DFT results

| compound | symmetry | case | theory | remark | result | lab value |
|---|---|---|---|---|---|---|
| trigonal Cu$_2$FeAlO$_4$ | P$\bar{3}$m1 | - | GGA-PBEsol | - | theoretical bandgap energy 0.00 eV | - |
| monoclinic Sn$_5$HgSe$_6$ | C2/m | (010) face, film thickness 12.5 Å | GGA-PBEsol | doubtful | theoretical bandgap energy 0.40 eV | - |
| orthorhombic LaGaO3 | Pnma | C substituting for O (site 1 of 2), 1 in 24 | HSE | - | theoretical width of the largest electronic gap close to E$_F$ 2.426 eV; theoretical highest occupied to lowest unoccupied eigenvalue gap 2.426 eV; total spin moment per cell 2 μB | undoped LaGaO3 (Pnma): band gap = 4.4 eV |
| A15 triniobium germanide | - | tantalum atom occupying a niobium lattice site ($\mathrm{Ta_{Nb}}$), 1-in-24 replacement | TASK | - | mean density of states in a window of roughly ±0.4 eV centred on E$_F$ 0.983 states/eV per atom | - |
| orthorhombic PNF$_2$ | Cmc2$_1$ | - | LDA | - | formation enthalpy -1.99 eV atom⁻¹ | - |
| Y2Pt | Pnma | Pd substituting for Pt, 1 in 8 | GGA-PBEsol | - | energy of substitution 0.90 eV | - |
| tetragonal Y$_4$SiAs$_2$Se | I$\bar{4}$m2 | - | GGA-PBEsol | - | theoretical bandgap energy 0.00 eV | - |
| rhombohedral ordered CdIn$_{1.5}$Al$_{0.5}$O$_4$ | R$\bar{3}$m | tin atom occupying an indium lattice site ($\mathrm{Sn_{In}}$), 1-in-6 replacement | r2SCAN+rVV10 | - | energy of substitution 0.58 eV | - |